First-principles data

We ran HISS on CoPtNi2 intermetallic (I4/mmm) (remark: doubtful: the cell isn't fully relaxed) and found that its electronic density of states near the Fermi level (within about 0.4 eV) is 0.249 states/eV per atom, its spin polarization near the Fermi level is -15.60 % and its maximum atom-resolved spin moment is 2.541 Bohr magnetons.

We ran r2SCAN meta-GGA on Sc6P2As3Sb (C2/m) and found that its formation enthalpy is -1.54 eV per atom.

We ran DFT-LDA on the (001) surface of In5As3Sb2 (C2/m) (13.1 Å film) and found that its work function Φ is 4.49 eV.

We ran r2SCAN meta-GGA on a (100) thin film of Ca2Au2Zn intermetallic (thickness: approx. 11 Å, indexing: ordered cell, substitution: Ba for outermost Ca) and found that its work function Φ is 2.17 eV.

We ran r2SCAN+rVV10+SOC on a neutral Al monovacancy (V_Al) (10-fold site) in Y3Co2Al9 intermetallic (Immm) (supercell of 28 atoms) and found that its electronic density of states near the Fermi level (within about 0.4 eV) is 0.460 states/eV per atom.

We ran DFT (PBEsol) on a neutral Ru antisite on the W site (Ru_W) in W2RuB2 (tungsten ruthenium boride) (P4/mbm) (30-atom supercell, referenced to the pure elements) and found that its formation energy is 0.17 eV.

We ran DFT (PBEsol) on substitutional Nb on the Ta site (Nb_Ta) in Ca2Ta2O7 (calcium tantalum oxide) (C2/m) (1/6 substitution) and found that its energy of substitution is 0.48 eV.

When substitutional Ir on the Rh site (Ir_Rh) in LiRhGa2 intermetallic (Fm-3m) (1/8 substitution) is calculated with DFT (PBEsol), the electronic density of states near the Fermi level (within about 0.4 eV) is 0.385 states/eV per atom.

When the (001) facet of WPd12 intermetallic (Im-3) (7.3 Å thick) is calculated with DFT (PBEsol), the surface energy σ is 1.99 J m-2.

When Ga3Al2P3Sb2 (R3m) is calculated with HSE06 hybrid DFT, the electronic density of states near the Fermi level (within about 0.4 eV) is 0.014 states/eV per atom.

We ran DFT (PBEsol) on a (101) film of V8Sn (about 12 Å thick ({310} on the underlying cubic axes), with Pb for the outermost Sn) and found that its nearest-neighbor distance averaged over all atoms is 2.426 angstrom, its vertical height h between the lowest and highest atoms is 9.980 angstrom and its first-neighbor distance from a substitutional site to the film's host atoms is 2.782 angstrom.

We ran DFT (PBEsol) on BaZnGa intermetallic (Pnma) and found that its electronic density of states near the Fermi level (within about 0.4 eV) is 0.637 states/eV per atom, its Voigt–Reuss–Hill shear modulus is 19.37 GPa, its isotropic Young's modulus in the Voigt–Reuss–Hill (VRH) scheme is 49.38 GPa, its VRH Poisson's ratio is 0.275, its vL (polycrystal) is 3.169 km s⁻¹ and its transverse sound velocity vt of the polycrystalline aggregate is 1.766 km s⁻¹.

When the (010) facet of NbRuP (niobium ruthenium phosphide) (Pnma) (3.7 Å thick) is calculated with WC (remark: doubtful: it includes the strain energy of another functional's geometry), the surface energy σ is 2.68 J m-2.

We ran r2SCAN meta-GGA on Sr3ReO6 (I4/m) and found that its electronic density of states near the Fermi level (within about 0.4 eV) is 0.276 states/eV per atom, its spin polarization near the Fermi level is 91.91 % and its maximum atom-resolved spin moment is 0.549 Bohr magnetons.

When Sb substituting for Bi in RbInBiH (R3m) (1 in 8) is calculated with DFT-LDA (remark: doubtful: it includes the strain energy of another functional's geometry), the energy of substitution is -0.23 eV.

When the (001) facet of Sr4RhPt intermetallic (C2/c) (8.3 Å thick) is calculated with DFT (PBEsol), the electronic density of states near the Fermi level (within about 0.2 eV) is 0.545 states/eV per atom.

When triclinic BiTaO4 is calculated with r2SCAN+rVV10, the computed maximum gap around the Fermi energy is 3.322 eV and the computed E_LUMO − E_HOMO is 3.322 eV. Experimentally, it has a band gap of 2.77 eV (powder, UV-visible diffuse reflectance).

We ran SevenNet-0 (machine-learned potential) on substitutional Hg on the In site (Hg_In) (site 6 of 6) in In8P3As5 (Cm) (1/16 substitution) and found that its energy of substitution is 0.70 eV.

When the (001) facet of Ag8Al intermetallic (I4/mmm) (4.1 Å thick) is calculated with optB88-vdW, the work function Φ is 4.37 eV.

When the (100) surface of SrAc2S2H4 (I4/mmm) (6.2 Å film) is calculated with r2SCAN+SOC, the surface energy σ is 1.00 J m-2.

We ran HSE06 hybrid DFT on SrMo6PS7 (P1) (middle pair) (remark: doubtful: it includes the strain energy of another functional's geometry) and found that its defect–defect interaction energy (negative if attractive) is -0.715 eV.

We ran PET-OMAD-S+D3(BJ) (machine-learned potential) on AgSbSe (Pnma) (remark: without LO-TO splitting) and found that its ω_max(Γ) is 230 cm-1.

We ran SevenNet-0 (machine-learned potential) on a neutral Ge monovacancy (V_Ge) (next to 2 Ge, 1 Mo and 5 Pt) in MoPt2Ge3 (molybdenum platinum germanide) (Pmc21) (24-atom supercell, referenced to the pure elements) (remark: doubtful: it relaxed to a cell whose proportions differ from the given one's by over 8%) and found that its formation energy is 1.21 eV.

We ran r2SCAN meta-GGA on SbAlTe3 (P-1) and found that its atomic volume is 37.1 Å^3/atom.

When Ni3Au3Te8 (R-3m) is calculated with r2SCAN+SOC, the electronic density of states near the Fermi level (within about 0.4 eV) is 0.611 states/eV per atom.

When the (0001) facet of Nb4W3 intermetallic (R-3m) (13.0 Å thick) is calculated with TASK, the work function Φ is 3.73 eV.

We ran DFT (PBEsol) on rubidium incorporated on the potassium sublattice in tetragonal KNa₂CrO₄ (I4̄2m, tetragonal) (1 in 4) and found that its electronic density of states near the Fermi level (within about 0.4 eV) is 0.334 states/eV per atom, its spin polarization near the Fermi level is 98.53 %, its net spin magnetization integrated over the cell is 4 Bohr magnetons and its maximum atom-resolved spin moment is 0.784 Bohr magnetons.

We ran PET-MAD-S 1.6 (machine-learned potential) on substitutional Zr on the Hf site (Zr_Hf) (site 2 of 2) in HfAs (hafnium arsenide) (R3m) (1/14 substitution) and found that its energy of substitution is -0.47 eV.

When NaAgTeI6 (R3) is calculated with HSE06+D3 (remark: doubtful), the hole eff. mass (directional harmonic avg.) is 1.718 m0.

When Br substituting for Te (site 10 of 10) in Ge2Bi2Te5 (P1) (1 in 20) is calculated with HSE06 hybrid DFT, the computed maximum gap around the Fermi energy is 0.480 eV and the computed E_LUMO − E_HOMO is 0.000 eV.

When Co4GaAl3 intermetallic (Pmmm) is calculated with DFT (PBEsol), the electronic density of states near the Fermi level (within about 0.4 eV) is 0.531 states/eV per atom.

When neutral interstitial O (O_i) in BaUSi2O8 (Cmcm) (supercell of 24 atoms) is calculated with DFT (PBEsol), the maximum atom-resolved spin moment is 1.067 Bohr magnetons.